Computed values

Ag2Cr3SeS5Te (space group P3)
functional: rev-vdW-DF2
remark: doubtful: it includes the strain energy of another functional's geometry
energy of mixing from Ag2Cr3S6Te and Ag2Cr3Se6Te in the P-62m structure: -2.788 meV/atom

InS (space group P63/mmc), Cd substituting for In, 1 in 16
functional: PBE+D3(BJ)
substitution energy: 0.92 eV

ordered MgSe0.75Te0.25(010) (space group Cm, monoclinic), slab thickness = 4.3 Å
functional: DFT (PBEsol)
surface energy: 0.38 J/m²

In2AlSc3N6 (space group P31m, trigonal), neutral V(Sc) center, 36-atom supercell
functional: RPBE
net spin moment of the cell: 3.001 μB
largest spin moment on one atom: 0.481 μB

Zr2Ti3N5 (space group R-3m), Ta substituting for Zr, 1 in 8
functional: DFT (PBEsol)
density of states within about 0.4 eV of the Fermi level: 0.373 states/eV per atom

zabuyelite (Li2CO3), (001) face, slab thickness = 8.7 Å
functional: RPBE
computed band gap: 4.87 eV
experiment: bulk Li2CO3 (C2/c): optical gap 7.5 eV (roughly, between 7.1 and 7.6 eV by the onset's assumed shape, at 295 K, by reflection electron energy loss spectroscopy)

TaHfSe4 (space group P-3m1, trigonal), Nb(Ta) center, substituted fraction x = 1/4
functional: rev-vdW-DF2
density of states within about 0.4 eV of the Fermi level: 0.362 states/eV per atom

PbSnSSe (space group R3m), (11-20) surface, 6.3 Å film
functional: HSE06@PBE
computed band gap: 0.63 eV

WSeTe (space group P63mc, hexagonal), freestanding sheet, 1L nanosheet
functional: PBE+D3(BJ)
remark: doubtful
ionization energy: 4.57 eV

PtCoSi2(001) (space group P21, monoclinic), slab thickness = 9.4 Å
functional: DFT (PBEsol)
work function: 5.08 eV

Ge3Si (space group P63mc), B substituting for Ge (next to 1 Ge and 3 Si), under -1.6% of biaxial strain in the (0001) plane, 1 in 24
functional: DFT (PBEsol)
lattice constant a: 3.903 Å
lattice constant c: 12.92 Å
mean distance from the doped site to its 4 nearest neighbours: 2.120 Å
change in volume per atom: -1.128 %

Ga3Al2As3P2 (space group Cm)
functional: PBE+D3(BJ)
volume: 22.0 Å³ per atom

B1 InAs(001), slab thickness = 17.3 Å
functional: PBE+D3(BJ)
remark: doubtful: it includes the strain energy of another functional's geometry
surface energy: 0.60 J/m²
experiment: InAs (F-43m): surface energy 0.43 J/m² (single crystal, (110) face, indentation)

Ag2Ni5 (space group C2/m, monoclinic)
functional: DFT (PBE)
magnetic moment: 0.39 μB per atom

Ni3CoB2 (space group Fmm2, orthorhombic)
functional: WC
magnetic moment: 0.12 μB per atom

GaAl2P3 (space group P3m1, trigonal), Pb(Al) center (site 2 of 2), substituted fraction x = 1/8
functional: DFT (PBEsol)
remark: doubtful: it includes the strain energy of another functional's geometry
substitution energy: 2.50 eV